When the (11-20) surface of Sr2N (space group R-3m) (3.8 Å film) is calculated with DFT-PBEsol, the average nearest-neighbour interatomic distance is 2.337 Å, the distance between the top and bottom atomic planes of the slab is 2.099 Å and the smallest interatomic separation is 2.337 Å.

When a 2D sheet of α-GeSe (1-layer-thick film) is calculated with rev-vdW-DF2, the calculated Eg (direct) is 1.145 eV. When GeSe (Pnma) is measured, the smallest direct gap is 1.52 eV (nanostructure, 4 layers, diffuse reflectance).

When Nb₂ScLaO₈ (space group I4̄) is calculated with DFT (r2SCAN), the atomic volume is 12.5 Å³ per atom.

When ordered CdSe₀.₅Te₀.₅ (space group P3m1) is calculated with Stillinger-Weber (force field), the atomic volume is 30.7 Å³ per atom.

When ordered Ga₀.₄Al₀.₆P₀.₈As₀.₂ (space group Cm) is calculated with DFT-PBEsol, the smallest interatomic separation is 2.363 Å.

When NiPt (space group R-3m) is calculated with DFT (LDA), the cell length a is 2.664 Å, the unit cell dimension c is 12.44 Å, the D_calc is 16.54 g cm⁻³, the average nearest-neighbour interatomic distance is 2.581 Å and the smallest interatomic separation is 2.581 Å.

We ran DFT (LDA) on wurtzite SnC(112̄0) surface (H-terminated 3.5 Å slab) and found that its calculated band gap Eg is 3.63 eV.

When Zn₂MgO₃ (space group I4̄m2) (-2.4% biaxial strain in the (001) plane) is calculated with HSEsol, the calculated largest spacing between adjacent energy levels near the Fermi level is 3.071 eV and the calculated occupied-unoccupied gap is 3.071 eV. Measurements on Zn2MgO3 (alloy, P63mc) find a band gap of 3.99 eV (film, optical transmission).

We ran DFT (LDA) on chalcopyrite CdGeAs₂(110) surface (space group I4̄2d) (8.4 Å thin film) and found that its electron affinity (EA) is 4.61 eV.

When the (0001) surface of Ni3Sn (space group P63/mmc) (10.6 Å film) is calculated with DFT-PBE, the calculated band gap Eg is 0.00 eV. Experimentally, bulk Ni3Sn (P63/mmc) has a band gap of 0 eV (metallic, no gap).

When B32 ZnLi(111) surface (7.0 Å thin film) is calculated with DFT (LDA) (remark: doubtful: it includes the strain energy of another functional's geometry), the surface energy is 0.88 J/m².

When a (100) film of NbMnGe4 (about 8 Å thick ({001} on the underlying tetragonal axes), with Pb for the outermost Ge) is calculated with DFT (r2SCAN), the mean density of states in a window of roughly ±0.2 eV centred on EF is 0.730 states/eV per atom, the degree of spin polarisation around EF is -22.48 % and the maximum local spin moment is 3.379 μB.

When ordered GaP₀.₄As₀.₆(100) surface (space group Imm2) (3.9 Å thin film) is calculated with PET-OMAD-S+D3(BJ) (machine-learned potential), the surface energy is 0.88 J/m².

We ran HSE06@PBE on ordered Mg₀.₈Cd₀.₂O (space group Immm) and found that its calculated band gap Eg is 3.68 eV.

We ran DFT-PBE on a neutral P vacancy (VP) (site 3 of 6) in AlIn₅P₆ (space group P3m1) (36-atom supercell) (remark: doubtful) and found that its net spin magnetic moment per cell is 0.334 μB and its maximum local spin moment is 0.021 μB.

When rhombohedral Al4C3 (space group R-3m) (under +1.5% of biaxial strain in the (0001) plane) is calculated with DFT (LDA), the calculated largest spacing between adjacent energy levels near the Fermi level is 1.423 eV and the calculated occupied-unoccupied gap is 1.423 eV. When unstrained Al4C3 (R-3m) is measured, the band gap is 2.3 eV (single crystal, optical absorption).